DFT results

At the r2SCAN meta-GGA level, Al5P3As2 (No. 119) (-2.25% isotropic strain within the (110) plane) shows a calculated direct gap Eg,dir of 1.736 eV.
According to DFT (PBEsol), Cd2Zn3SeTe4 (No. 160) (under uniaxial strain of -1.6% in the [1-100] direction) has a CBM effective mass of 0.07 m_0.
At the DFT (PBEsol) level, Ni2Cu (No. 225) (at 20 GPa) shows a magnetic moment of 0.32 μB/atom.
According to HSE06 hybrid DFT, thortveitite-type dimanganese diphosphate (No. 12) (-0.5% isotropic strain within the (100) plane) has a calculated VBM–CBM gap of 4.54 eV.
At the DFT (PBE) level, Ba2OsCdC6 (No. 225) (remark: doubtful: it includes the strain energy of another functional's geometry) shows a formation energy from the elements of 1.68 eV atom⁻¹.
According to PBE+D3(BJ), gold (Au) (No. 229) (remark: doubtful) has a density of states within about 0.2 eV of the Fermi energy of 0.282 states/eV per atom.
At the DFT (PBE) level, RuCoNiSi6 (No. 156) (+0.75% isotropic strain within the (0001) plane) shows a density of states within about 0.2 eV of the Fermi energy of 0.382 states/eV per atom, a strain energy Es of 1.062 meV/atom and an average in-plane stress (tensile positive) of 1.729 GPa.
According to rVV10, WNbS2Te2 (No. 156) (under uniaxial strain of -2% in the [11-20] direction) has an atomic volume of 23.0 Å³ per atom.
At the DFT-LDA level, BiPSTe2 (No. 160) shows an atomic volume of 26.0 Å³ per atom.
At the PET-OMat-S (machine-learned potential) level, Sc3In2AlN6 (No. 12) (+1.5% isotropic strain within the (001) plane) shows an atomic volume of 11.8 Å³ per atom.
According to GLLB-SC, magnesium silicon diphosphide (MgSiP2) (No. 33) has a calculated direct gap Eg,dir of 3.330 eV. As measured, MgSiP2 (I-42d) has a band gap of 2.2 eV.
At the r2SCAN meta-GGA level, Li2RhAl (No. 216) (under uniaxial strain of +3.6% in the [110] direction) (remark: doubtful) shows a strain energy Es of 6.573 meV/atom.
According to DFT (PBEsol), Ba2RuSnO6 (C2/m) (on the lattice of Sr2RuSnO6) has a mean distance to the closest neighbouring atom of 2.137 Å and a ⟨dNN⟩ (Ba site, 5-fold coordination) of 2.804 Å.
According to DFT (PBE), Al3AsSb2 (No. 44) (-3% isotropic strain within the (001) plane) has a calculated VBM–CBM gap of 0.92 eV.
According to r2SCAN meta-GGA, cubic CaVO3 (No. 221) (remark: doubtful) has a magnetic moment of 0.20 μB/atom.
At the DFT (PBEsol) level, MgZnO2 (No. 156) shows a hole eff. mass (directional harmonic avg.) of 0.854 m_0.